DFT results

According to revPBE, chalcopyrite LiGaTe2 in I-42d, #122 has a unit cell dimension a of 6.494 Å and a unit-cell parameter c of 12.094 Å. In the lab, it shows a = 6.338, c = 11.701 Å (chalcopyrite, 300 K, powder XRD).
At the r2SCAN0 level, Sc3CrO6 in R-3, #148 shows a unit cell dimension a of 8.731 Å and a unit-cell parameter c of 10.185 Å. Experimentally, it has a = 8.82, c = 10.22 Å.